{"formula": "trigonal O6Ru2Sr", "sg": "P-31m", "case": "+1.6% biaxial strain in the (10-10) plane, other dimensions held", "xc": "GAM", "remark": "without LO-TO splitting", "highest Γ-point phonon frequency [cm⁻¹]": 607, "observed": "unstrained O6Ru2Sr (layered hexagonal, Ru honeycomb, P-31m): highest zone-centre phonon = 632.5 cm⁻¹ (powder, 300 K, polarized Raman)"}
{"formula": "monoclinic Ag3BiO6Tl2", "sg": "C2/m", "case": "-0.8% biaxial strain in the (100) plane", "xc": "HSE", "remark": "without LO-TO splitting", "highest Γ-point phonon frequency [cm⁻¹]": 556}
{"formula": "triclinic CuS6Y3", "sg": "P-1", "xc": "MACE-MPA-0 (machine-learned potential)", "remark": "without LO-TO splitting", "highest Γ-point phonon frequency [cm⁻¹]": 339}
{"formula": "rhombohedral CdP2Rb4", "sg": "R-3m", "xc": "SevenNet-0 (machine-learned potential)", "remark": "without LO-TO splitting", "highest Γ-point phonon frequency [cm⁻¹]": 330}
{"formula": "Li6YLuP4", "sg": "C2/m", "xc": "PET-OMAD-S (machine-learned potential)", "remark": "without LO-TO splitting", "highest Γ-point phonon frequency [cm⁻¹]": 488}
{"formula": "tetragonal HgK2Se4Sn", "sg": "I-42m", "case": "-1.5% biaxial strain in the (001) plane", "xc": "HSE", "remark": "without LO-TO splitting", "highest Γ-point phonon frequency [cm⁻¹]": 245}
{"formula": "hexagonal Ag4AuZr", "sg": "P6/mmm", "case": "on the lattice of ZrAuZn4", "xc": "r²SCAN", "remark": "without LO-TO splitting", "highest Γ-point phonon frequency [cm⁻¹]": 282}
{"formula": "CaPdAl6", "sg": "P4/mmm", "case": "-2.4% biaxial strain in the (001) plane, other dimensions held", "xc": "HISS", "remark": "without LO-TO splitting", "highest Γ-point phonon frequency [cm⁻¹]": 444}
{"formula": "BaSrF2", "sg": "R-3m", "xc": "GGA-PBEsol", "remark": "without LO-TO splitting", "highest Γ-point phonon frequency [cm⁻¹]": 283}
{"formula": "Cu2AlBSe4", "sg": "I-4", "xc": "GGA-PBEsol", "remark": "without LO-TO splitting", "highest Γ-point phonon frequency [cm⁻¹]": 548}
{"formula": "orthorhombic Br2ILa", "sg": "Cmc21", "case": "+2% uniaxial strain along [100], other dimensions held", "xc": "HSE06+D3(BJ)", "remark": "without LO-TO splitting", "highest Γ-point phonon frequency [cm⁻¹]": 163}
{"formula": "tetragonal Ga2N4ScY", "sg": "P4mm", "case": "on the lattice of YScIn2N4", "xc": "HSE", "remark": "without LO-TO splitting", "highest Γ-point phonon frequency [cm⁻¹]": 722}